DFT results

According to r2SCAN, arsenopyrite-type FeSSb has an atomic volume of 16.4 Å3/atom. Measurements on it find a volume of 16.59 Å³/atom (diffraction).

At the PBEsol level, CsF6LiZr [No. 149] shows an atomic volume of 18.5 Å3/atom.

According to SevenNet-l3i5 (machine-learned potential), Pt2Te [No. 194] has an atomic volume of 20.2 Å3/atom.

At the MACE-MPA-0 (machine-learned potential) level, NiCuTe [F-43m] shows an atomic volume of 16.7 Å3/atom.